Simulation summary

Y4AgHg2Cd [R-3m], on the lattice of Y4AgHg2In / DFT-r2SCAN / near-Fermi-level density of states (DOS, window half-width ≈ 0.2 eV) 0.618 states/eV per atom
InGa2AlO6 [R3], -1.5% uniaxial strain along [1-100] / DFT (LDA) / cell length c 13.56 Å / ρ 6.370 g/cc / average nearest-neighbor distance ⟨d_NN⟩ 1.914 Å / d_min(Ga–first shell) 1.898 Å / largest Ga–ligand distance in the first coordination shell 2.112 Å
C2 Ga1 Ta1 [P63mc, hexagonal] / PET-OMat-S (machine-learned potential) / formation energy 0.25 eV atom⁻¹
CrSb2 (chromium diantimonide) [Pnnm, orthorhombic], on the lattice of NiSb2 / vdW-DF-C09 / near-Fermi-level density of states (DOS, window half-width ≈ 0.2 eV) 0.606 states/eV per atom / DOS spin polarization near E_F 20.36 % / largest local magnetic moment (spin contribution) 2.520 μB [experiment: unstrained CrSb2 (orthorhombic marcasite, Pnnm): ordered moment 1.9 μB (for Cr, neutron diffraction)]
double perovskite Na2LiAlH6, +2% uniaxial strain along [110] / DFT-PBE / calculated minimum vertical band gap 2.851 eV
L12-ordered Au3Cu / r2SCAN+D4 (remark: doubtful) / near-Fermi-level density of states (DOS, window half-width ≈ 0.2 eV) 0.317 states/eV per atom
Mg3 Se1 Te2 [Imm2, orthorhombic] / MACE-MPA-0 (machine-learned potential) / formation energy -1.01 eV atom⁻¹
Cd6 Se1 Te5 [P-3m1, trigonal] / PET-MAD-S 1.6 (machine-learned potential) / c44 27.31 GPa / isotropic Poisson ratio (VRH) 0.286 / aggregate compressional wave velocity V_P 3.486 km/s / polycrystalline transverse sound velocity 1.907 km/s / elastic Debye temperature θ_D 210.2 K
Zn2TiMnO6 [P4/mmm] / SevenNet-l3i5 (machine-learned potential) (remark: without LO-TO splitting) / ω_max(Γ) 722 cm^-1
ordered W0.5Mo0.5Se2, nanosheet / DFT-PBEsol / conduction band minimum below the vacuum level 3.82 eV
ZrI4 (zirconium(IV) iodide) [P-43m, cubic] / DFT (LDA) / hole eff. mass (directional harmonic avg.) 0.974 m_e
ordered Zr0.25Ti0.75Si2 [Amm2, orthorhombic] / DFT-PBEsol / average volume per atom 14.6 Å³/atom
antiperovskite La3AlC, -1.5% biaxial strain in the (001) plane / DFT-PBE / average volume per atom 27.6 Å³/atom
Nb1 S4 W1 [P-6m2, hexagonal] / PBE+D3(BJ) / near-Fermi-level density of states (DOS, window half-width ≈ 0.2 eV) 0.421 states/eV per atom
C3 Si2 Zr5 [R-3m, rhombohedral], at 6 GPa / DFT-r2SCAN / average volume per atom 15.1 Å³/atom
Bi2 Mg2 Sr1 [P-3m1, trigonal] / DFT (LDA) / average volume per atom 30.6 Å³/atom